Simulation summary

| Compound | Space group | experiment | Theory | Result |
|---|---|---|---|---|
| orthorhombic BaLaGa3O7 | Cmm2 | - | HSE06 | calculated least direct gap 5.12 eV; calculated band gap with spin-orbit coupling 5.10 eV |
| YCu5S4 | R3m | - | r2SCAN | calculated least direct gap 0.53 eV |
| YOF | Pnma | YOF (R-3m): band gap 7.2 eV (powder) | HSE06 | calculated least direct gap 7.12 eV; calculated band gap with spin-orbit coupling 7.06 eV |
| FeSi-type OsSi | P213 | band gap 0.34 eV (direct), band gap 0.34 eV (cubic FeSi type, 300 K) | HSE06 | calculated least direct gap 1.19 eV; calculated band gap with spin-orbit coupling 0.77 eV |
| orthorhombic Cd2O(CO3) | Pnma | - | HSE06 | calculated least direct gap 3.29 eV; calculated band gap with spin-orbit coupling 3.29 eV; density 5.39 g/cm³; energy above competing phases 52 meV/atom |
| triclinic Cs2As6Te | P1 | - | r2SCAN+rVV10 | calculated least direct gap 1.21 eV |
| tetragonal La2SiO3S2 | I4/m | - | r2SCAN | calculated least direct gap 2.78 eV |
| tetragonal CsAcTa2O7 | P4/mmm | - | HSE06 | calculated least direct gap 4.17 eV; calculated band gap with spin-orbit coupling 3.87 eV |
| tetragonal Cs2NaLi4SbTe2 | I4/mmm | - | HSE06+D3 | calculated least direct gap 1.97 eV; calculated band gap with spin-orbit coupling 1.75 eV; density 4.40 g/cm³; energy above competing phases 23 meV/atom |
| monoclinic Ca5ZnO6 | C2/m | - | HSE06 | calculated least direct gap 5.15 eV |
| K2Sn2O3 | C2/m | - | HSE06 | calculated least direct gap 1.88 eV; calculated band gap with spin-orbit coupling 1.73 eV |
| GeTa2Te4 | P21/c | - | HSE06 | calculated least direct gap 0.49 eV; calculated band gap with spin-orbit coupling 0.00 eV |
| HgIn2GeN4 | I-42m | - | HSE06 | calculated least direct gap 0.65 eV; calculated band gap with spin-orbit coupling 0.60 eV |
| orthorhombic Ca3YbS4 | Pmmm | - | HSE06 | calculated least direct gap 1.38 eV; calculated band gap with spin-orbit coupling 0.81 eV |
| monoclinic Lu2O3 | C2/m | Lu2O3 (Ia-3): band gap 5.5 eV (optical edge) | HSE06 | calculated least direct gap 5.74 eV |
| triclinic Zn7Al22O40 | P1 | - | HSE06 | calculated least direct gap 5.84 eV |
| tetragonal FrScO2 | P4/nmm | - | HSE06 | calculated least direct gap 4.61 eV |
| cubic Bi2Te3 | Fd-3m | Bi2Te3 (R-3m): smallest direct gap 0.18 eV | r2SCAN+rVV10 | calculated least direct gap 0.24 eV |
| Ca2Sc2O5 | R-3m | - | HSE06 | calculated least direct gap 6.15 eV |
| monoclinic CaSnF6 | P21/c | - | HSE06 | calculated least direct gap 7.90 eV |
| rhombohedral KPa3O8 | R-3m | - | HSE06 | calculated least direct gap 4.68 eV |
| trigonal Pb2MgSe3 | P-3m1 | - | HSE06 | calculated least direct gap 1.04 eV; calculated band gap with spin-orbit coupling 0.46 eV |
| orthorhombic GaSbO4 | P21212 | - | HSE06 | calculated least direct gap 3.41 eV |
| tetragonal Cs2AuN3 | P4/mbm | - | HSE06 | calculated least direct gap 3.29 eV |